First-principles data

[rVV10] V₂Te (P4/nmm): density of states within about 0.4 eV of the Fermi level = 0.869 states/eV per atom, highest zone-centre vibration of the computed cell = 298.9 cm⁻¹
[LDA] BaAgP (P6₃/mmc): volume = 24 Å³/atom; vs experiment: volume = 25.76 Å³/atom (diffraction)